[SevenNet-l3i5 (machine-learned potential)] PbTiSe3 (space group R3m) (remark: doubtful: it includes the strain energy of another functional's geometry): E_f = -0.75 eV atom⁻¹
[DFT-r2SCAN] HfZrO4 (space group Pc), at 12 GPa: V/N = 10.8 Å^3/atom
[CHGNet 0.3.0 (machine-learned potential)] ordered Ge0.5625Si0.4375 (space group Pm), +2.4% biaxial strain in the (100) plane, other dimensions held: E_strain = 8.762 meV per atom, mean in-plane normal stress in the tension-positive convention = 2.568 GPa
[DFT-PBEsol] CuCrO2 (space group C2/m): minimum first-shell distance around Cu = 1.839 Å, maximum first-shell bond length around copper = 1.839 Å
[DFT-PBEsol] cubic CsCdCl3 (space group Pm-3m): calculated band gap Eg = 1.66 eV [measured: CsCdCl3 (P63/mmc): optical gap = 4.75 eV (optical absorption)]
[DFT-PBE] Sc2Mn12GaGe11 (space group P-6m2): a-axis lattice constant = 5.121 Å, lattice parameter c = 16.25 Å
[WC] ordered Rb0.5Na0.5H (space group P4/mmm) (remark: doubtful: it includes the strain energy of another functional's geometry): E_f = -0.10 eV atom⁻¹
[DFT-r2SCAN] LiAgO (space group C2/c), at 2.5 GPa: V/N = 12.6 Å^3/atom
[AM05] LaLuO3 (space group P3m1), +0.8% biaxial strain in the (0001) plane: calculated lowest direct band-gap energy E_dir = 4.326 eV [measured: LaLuO3 (Pnma): optical gap = 5.6 eV (at an unstated temperature, on a single crystal)]
[DFT-PBEsol] VSe2, sheet, on the lattice of VS2: workfunction = 4.96 eV
[DFT-PBEsol] Ni3Al (space group P-6m2): unscreened plasma frequency along c = 4.324 eV, direction-averaged ρλ = 7.549 10⁻¹⁶ Ω m², in-plane ρ0 × λ (⊥ c) = 6.466 10⁻¹⁶ Ω m², c-axis resistivity scaling figure of merit (ρ0λ) = 11.35 10⁻¹⁶ Ω m²
[DFT-PBEsol] KAlF4 (space group Cmmm): E_f = -3.28 eV atom⁻¹
[GLLB-SC] defect chalcopyrite ZnGa2S4 (space group I-4): effective mass of electrons = 0.25 m₀
[PET-OMAD-S (machine-learned potential)] fluorite-type ScH2 (space group Fm-3m), +3% biaxial strain in the (001) plane, other dimensions held: lowest Γ-point phonon frequency excluding acoustic modes (imaginary reported as negative) = 966.7 cm^-1
[DFT-PBEsol] ordered In0.4Al0.6Sb0.4As0.6 (space group R3m), at 2 GPa: V/N = 26.5 Å^3/atom
[DFT-PBE] Mg3SnO4 (space group Pm-3m): density of states within about 0.2 eV of the Fermi energy = 0.068 states/eV per atom
[WC] Ba2CdOsO6 (space group Fm-3m), at 3 GPa: density of states within about 0.2 eV of the Fermi energy = 0.493 states/eV per atom, spin polarisation of the electronic states near the Fermi level = 88.64 %, max. atomic spin moment ms = 1.147 μB
[r²SCAN+rVV10] hexagonal GeSb4Te7, +1.2% biaxial strain in the (0001) plane: strain along the (0001) plane normal = -1.326 %
[DFT-PBE] pyrite-type SnO2 (space group Pa-3): a-axis lattice constant = 5.157 Å, D_calc = 7.300 g/cm3, average distance from each atom to its closest neighbor = 2.106 Å, minimum first-shell distance around O = 2.106 Å, maximum first-shell bond length around oxygen = 2.106 Å [measured: SnO2 (cassiterite, P42/mnm): density = 6.99 g/cm³ (pure material)]
[DFT-PBEsol] Sn2GePb (space group Pm): calculated band gap Eg = 0.00 eV
[DFT-r2SCAN] BaPbZr2O6 (space group Amm2), at 6 GPa (remark: doubtful): hole conductivity effective mass (directional harmonic mean) = 1.629 m₀
[PBEsol+D3] Rb2AuAlF6 (space group Fm-3m): E_f = -2.72 eV atom⁻¹
[optB88-vdW] ordered SnSe1.25Te0.75 (space group Cm): E_f = -0.15 eV atom⁻¹
[DFT (LDA)] SrGdCuO4 (space group I4mm): V/N = 11.8 Å^3/atom
[DFT-r2SCAN] HfRe2 (space group P63/mmc), +1.5% biaxial strain in the (0001) plane, other dimensions held: lowest Γ-point phonon frequency excluding acoustic modes (imaginary reported as negative) = 67.84 cm^-1
[DFT-r2SCAN] KScTi2O6 (space group Pmm2) (remark: doubtful): hole conductivity effective mass (directional harmonic mean) = 2.169 m₀
[PET-OMat-S (machine-learned potential)] NiCu4 (space group R-3m): Hill shear modulus = 59.97 GPa, aggregate Young's modulus Y (VRH) = 159.4 GPa, C11 = 261.0 GPa, C12 = 112.6 GPa, C13 = 94.41 GPa, C33 = 272.5 GPa
[HSEsol] ordered In0.25Ga0.25Al0.5N (space group Pm): calculated lowest direct band-gap energy E_dir = 2.873 eV
[DFT-PBEsol] ordered Ta1.5Nb0.5O5 (space group Pm), -3.6% biaxial strain in the (001) plane: hole conductivity effective mass (directional harmonic mean) = 1.804 m₀, E_strain = 24.40 meV per atom, mean in-plane normal stress in the tension-positive convention = -5.345 GPa
[GFN1-xTB (tight binding)] ordered Ga0.75Al0.25P (space group P-4m2): Hill shear modulus = 34.38 GPa, aggregate Young's modulus Y (VRH) = 88.56 GPa, C11 = 120.7 GPa, C12 = 35.40 GPa, C13 = 52.98 GPa, C33 = 102.3 GPa
[DFT-r2SCAN] NbWIr2O8 (space group Pm): density of states within about 0.4 eV of the Fermi energy = 0.367 states/eV per atom
[DFT-PBEsol] WVSe3Te (space group P3m1): total magnetic moment per atom = 0.14 μ_B/atom